| compound | space group | method | result | experiment |
|---|---|---|---|---|
| sulvanite-type Cu3TaSe4 | P-43m | r2SCAN meta-GGA | K0 38 GPa | - |
| hexagonal Ni3S2Br2 | P63mc | r2SCAN+rVV10 | average volume per atom 17.6 Å^3/atom | - |
| LiIrSi | P4/nmm | r2SCAN meta-GGA | formation energy per atom -0.65 eV atom⁻¹ | - |
| rhombohedral MnTiO3 | R3c | r2SCAN+rVV10 | average volume per atom 10.6 Å^3/atom | MnTiO3 (R-3): volume 10.89 Å³/atom (diffraction) |
| monoclinic Na3Ni10O20 | P2/m | r2SCAN+rVV10 | K0 75 GPa | - |
| trigonal Li3Y2As2P | P-3m1 | HSE06 hybrid DFT | calculated smallest direct gap 1.27 eV | - |
| D022 MoNi3 | - | DFT (PBE) | modulus of elasticity in shear 95 GPa; Young's modulus 251 GPa | - |
| rhombohedral TiMnCuBe3 | R3m | r2SCAN meta-GGA | maximum on-site magnetic moment 2.53 μB; μ_0M_s 0.00 T; magnitude of the spin polarization at the Fermi level 0.0 %; energy change from FM to the most stable non-FM ordering -107 meV per magnetic atom | - |